* Hf2Ti3Rh in R-3m, neutral Hf-on-Ti antisite, 24-atom cell, from the pure elements: DFT-HSE06 (remark: doubtful: it includes the strain energy of another functional's geometry) formation energy 0.36 eV
* L12 AlNi$_{3}$: SCAN+rVV10 density of states within about 0.4 eV of the Fermi level 0.581 states/eV per atom, spin polarisation near the Fermi level -48.90 %, largest spin moment on one atom 0.343 μB [expt.: ordered moment = 0.075 μB (cubic Cu3Au type (L1_2), for Ni, magnetisation)]
* SrS$_{2}$O$_{6}$ in R3, freestanding sheet, 4 layers: HSE06+D3 mean distance to the nearest neighbour 1.562 Å, height between the outermost atoms 20.05 Å, mean spacing of the layers 5.737 Å
* Mn$_{2}$W in Fd$\bar{3}$m, Ti on the Mn site, 1 in 16: OFR2 density of states within about 0.4 eV of the Fermi level 1.322 states/eV per atom